Computed values

According to rVV10, a sheet of CaOCl (C2/m) (2 layers) has a computed band gap of 2.62 eV. According to hybrid DFT (HSE06), orthorhombic PtSi (remark: doubtful: it includes the strain energy of another functional's geometry) has a formation energy of -0.80 eV/atom. Experimentally, PtSi (Pnma) has a formation enthalpy of -120 kJ/mol (298.15 K). According to hybrid DFT (HSE06), Ga$_{6}$NSbP$_{2}$As$_{2}$ (#6) has a computed band gap of 0.00 eV. At the DFT (PBEsol) level, a vanadium-for-Ga substitution in delafossite CuGaO$_{2}$ (#166) (x_V = 25%) shows a net spin moment of the cell of 2 μB and a largest spin moment on one atom of 1.806 μB. At the DFT (PBEsol) level, Sc2Pt10SbAs (I4/mmm) shows a formation energy of -0.74 eV/atom. At the HSEsol level, a TaNb$_{2}$Ge$_{2}$(100) slab (#127) (slab thickness = 6.8 Å) shows a density of states within about 0.2 eV of the Fermi level of 0.639 states/eV per atom. At the EV93 level, a Tl$_{2}$SeCl$_{2}$Br$_{4}$(101) slab (#87) (slab thickness = 11.6 Å) shows an ionization energy of 6.24 eV. According to hybrid DFT (HSE06), Ti$_{Mg}$ in MgAl$_{2}$O$_{4}$ (#63) (1/6 substitution) has a lattice constant a of 2.781 Å, a lattice constant b of 9.198 Å, a lattice constant c of 9.379 Å, a mean distance from the doped site to its 6 nearest neighbours of 2.172 Å and a change in volume per atom of 0.948 %. At the v2-sregTM level, Co$_{3}$Rh$_{2}$NiAl$_{6}$ (#71) (remark: doubtful: the average over energy may be far from the value at the Fermi level itself, and can even change the other way) shows a density of states within about 0.4 eV of the Fermi level of 0.469 states/eV per atom. At the DFT (r2SCAN) level, a neutral Pd vacancy (next to 2 Ge and 9 Pd) in Pd4Ge (Cmmm) (30-atom cell) shows a density of states within about 0.4 eV of the Fermi level of 0.436 states/eV per atom. At the hybrid DFT (HSE06) level, a CaLaNiCu(110) slab (#38) (slab thickness = 8.5 Å) shows a work function of 2.91 eV. At the DFT-LDA level, a GeSiC(110) slab (#109) (slab thickness = 14.2 Å) shows an ionization energy of 5.20 eV. At the rVV10 level, NbTi$_{2}$Mo$_{2}$S$_{10}$ (#8) shows a density of states within about 0.4 eV of the Fermi level of 0.552 states/eV per atom. At the DFT (PBEsol) level, a RbCl$_{2}$F(010) slab (#8) (slab thickness = 11.5 Å) shows an ionization energy of 6.14 eV. According to DFT (r2SCAN), a Ga$_{3}$AlBAs$_{5}$(010) slab (#8) (slab thickness = 3.9 Å) has a computed smallest direct gap of 2.061 eV. According to DFT (r2SCAN), Zn$_{Al}$ in AgAlSnTe$_{4}$ (#82) (1/5 substitution) has a computed widest gap near the Fermi level of 0.836 eV and a computed gap between filled and empty levels of 0.000 eV. At the DFT (r2SCAN) level, a (101) film of Fe3Pt2Pd (about 10 Å thick ({301} on the underlying tetragonal axes), with Mn for the outermost Pt) shows a density of states within about 0.2 eV of the Fermi level of 0.647 states/eV per atom, a spin polarisation near the Fermi level of -54.89 % and a largest spin moment on one atom of 4.067 μB. At the DFT (PBEsol) level, BaCuNiF$_{6}$ (#5) shows a volume of 15.0 Å³/atom. At the DFT (r2SCAN) level, Mg$_{3}$La$_{4}$ (#65) shows a density of states within about 0.4 eV of the Fermi level of 1.339 states/eV per atom. According to TM, Zn$_{2}$Cu$_{3}$NiSe$_{8}$ (#44) has a computed band gap of 0.00 eV. According to hybrid DFT (HSE06), a HfTa$_{2}$Nb$_{2}$(10-10) slab (#166) (slab thickness = 10.9 Å) (remark: doubtful: it includes the strain energy of another functional's geometry) has a surface energy of 2.45 J/m2. According to DFT (PBEsol), C$_{O}$ (site 1 of 2) in orthorhombic perovskite LaGaO$_{3}$ (1/24 substitution) has a computed gap between filled and empty levels of 0.884 eV. According to HISS, the (11-20) surface of CoPt2Ni (R-3m) (6.7 Å film) has a work function of 4.66 eV. According to DFT (r2SCAN), Ge$_{Ga}$ in YPdGa$_{2}$ (#63) (1/16 substitution) has a lattice constant a of 4.405 Å, a lattice constant b of 10.12 Å, a lattice constant c of 6.574 Å, a mean distance from the doped site to its 5 nearest neighbours of 2.646 Å and a change in volume per atom of -0.093 %. According to hybrid DFT (HSE06), N substituting for C (site 3 of 4) in Ta5V2C7 (R-3m) (14.3% N) has a density of states within about 0.4 eV of the Fermi level of 0.334 states/eV per atom. According to hybrid DFT (HSE06), neutral Va$_{C}$ (next to 6 Nb) in ordered HfTa$_{0.5}$Nb$_{1.5}$C$_{3}$ (#164) (48-atom simulation cell, with respect to the elemental phases) (remark: doubtful: it includes the strain energy of another functional's geometry) has a formation energy of 0.08 eV. At the DFT (r2SCAN) level, neutral Va$_{Zn}$ (4-fold site) in Sr$_{2}$Zn$_{3}$O$_{5}$ (#71) (50-atom host supercell) shows a mean outward shift of the defect site's first shell of neighbours of 0.208 Å and a largest shift of a host atom of 0.302 Å. At the DFT-LDA level, a sheet of ZrS3 (P21/m) (1 layer) shows an ionization energy of 6.12 eV. At the DFT-LDA level, a neutral Li interstitial in Ca5As4P4 (C2/m) (26-atom cell, from the pure elements) (remark: doubtful: it includes the strain energy of another functional's geometry) shows a formation energy of -0.05 eV. At the r²SCAN+D3(BJ) level, Cd substituting for Zn in Cu2ZnO4 (I41/amd) (1 in 4) (remark: not the ground state) shows a computed widest gap near the Fermi level of 0.298 eV and a computed gap between filled and empty levels of 0.298 eV. According to OFR2, Hf$_{Mo}$ in Nb$_{2}$TiMoC$_{4}$ (#119) (1/4 substitution) (remark: doubtful: it includes the strain energy of another functional's geometry) has a substitution energy of -2.41 eV. At the hybrid DFT (HSE06) level, RuNiGe$_{4}$ (#140) shows a density of states within about 0.4 eV of the Fermi level of 0.302 states/eV per atom.